First-principles data

Formula & Space group & Case & expt. & Theory & Remark & Result \\
\hline
Ni$_{9}$Si$_{2}$Tm & I4$_{1}$/amd & - & - & PBE & - & lattice constant a 9.731 Å; lattice constant c 6.130 Å \\
V$_2$AsPO$_8$ & I-4, no. 82 & on the lattice of Al2AsPO8 & - & PBEsol+U & - & calculated band gap 2.55 eV \\
MoSSe & - & sheet & - & PBE & doubtful & electron affinity 4.40 eV \\
defect chalcopyrite CdGa$_2$Se$_4$ & I-4, no. 82 & -1% biaxial strain in the (110) plane & unstrained CdGa2Se4 (I-4): smallest direct gap = 2.5 eV (direct, photoconductivity) & HSE06@PBE & - & calculated smallest direct gap 2.250 eV \\
HgZnO$_2$ & P3m1, no. 156 & - & - & PBEsol & without LO-TO splitting & highest zone-center phonon frequency 560 cm-1 \\
Mg$_6$LuSc & P-6m2, no. 187 & +5.4% shear strain between [11-20] and [0001] & - & PET-OMAD-S (machine-learned potential) & - & energy relative to the unstrained cell 4.520 meV/atom; shear stress 1.207 GPa \\
InBr & Cmcm, no. 63 & - & band gap = 2.13 eV (an indirect exciton gap, at 2 K, by wavelength-modulated absorption, on a single crystal) & GW (G0W0 from PBE) & - & calculated band gap 1.89 eV \\
Ag & Fm-3m, no. 225 & - & volume = 17.05 Å³/atom (293 K, diffraction) & GFN1-xTB (tight binding) & - & volume 18.9 Å³/atom \\
BaSrTi2O6 & Cm & +0.5% uniaxial strain along [100] & - & PBEsol & - & lattice constant a 5.622 Å; lattice constant b 5.589 Å; lattice constant c 7.860 Å; density 5.602 g/cm³; mean distance to the nearest neighbour 2.057 Å; shortest distance from Sr to its first shell of neighbours 2.674 Å \\
YGaN$_2$ & P3m1, no. 156 & - & - & GW (G0W0 from PBE) & - & calculated band gap 1.76 eV \\
ideal β-cristobalite GeO$_2$ & - & - & GeO2 (rutile, P42/mnm): band gap = 4.6 eV & WC & - & calculated band gap 2.83 eV \\
NiCu$_3$ & Cmmm, no. 65 & - & - & r2SCAN & - & longest distance from Ni to its first shell of neighbours 2.881 Å \\
NbTaSi$_2$ & Immm, no. 71 & - & - & PBEsol & - & density of states within about 0.2 eV of the Fermi level 0.468 states/eV per atom; mean Fermi velocity 7.523 10⁵ m/s \\
MgZnO$_2$ & R3m, no. 160 & -1.2% uniaxial strain along [11-20] & - & PET-OMat-S (machine-learned potential) & - & volume 12.3 Å³/atom \\
TiTaO$_4$ & P-42$_1$m, no. 113 & - & - & PBEsol & - & net magnetic moment 0.14 μB/atom \\
RhCoIr$_2$ & C2/m, no. 12 & - & - & SevenNet-l3i5 (machine-learned potential) & not the ground state; without LO-TO splitting & highest zone-center phonon frequency 242 cm-1 \\
Zr2CoAuSn2 & R3m & - & - & PBEsol & - & hole mass (harmonic mean over directions) 0.509 m_e; shear modulus (Hill average) 65.88 GPa; Young's modulus (Hill average) 169.5 GPa; elastic constant C11 213.8 GPa; elastic constant C12 95.07 GPa \\
BiSbSe3 & - & sheet, +2.4% biaxial strain in its plane & - & PBE0@PBE & - & electron affinity 4.84 eV \\
delafossite CuInO$_2$ & - & - & - & PBEsol & - & formation energy -1.19 eV/atom \\
GaN & - & sheet & - & PBE & - & ionization energy 5.28 eV \\
SnS$_2$ & Fd-3m, no. 227 & - & SnS2 (berndtite, P-3m1): band gap = 2.1 eV & PBE & - & calculated band gap 1.16 eV \\
Li$_2$AuGa & F-43m, no. 216 & - & volume = 14.81 Å³/atom (diffraction) & LDA & - & volume 14.1 Å³/atom \\
GaTe & - & sheet, -0.75% biaxial strain in its plane & - & HSE06@PBE & - & electron affinity 3.61 eV \\
kesterite-type Cu$_2$ZnSnS$_4$ & - & +2% biaxial strain in the (001) plane & unstrained Cu2ZnSnS4 (I-4): a = 5.425, c = 10.867 Å (powder X-ray diffraction); unstrained Cu2ZnSnS4 (tetragonal, I-4): density = 4.49 g/cm³ (directly measured density) & PBEsol & - & lattice constant a 5.490 Å; lattice constant c 10.49 Å; density 4.616 g/cm³; mean distance to the nearest neighbour 2.318 Å; shortest distance from Cu to its first shell of neighbours 2.292 Å; longest distance from Cu to its first shell of neighbours 2.295 Å \\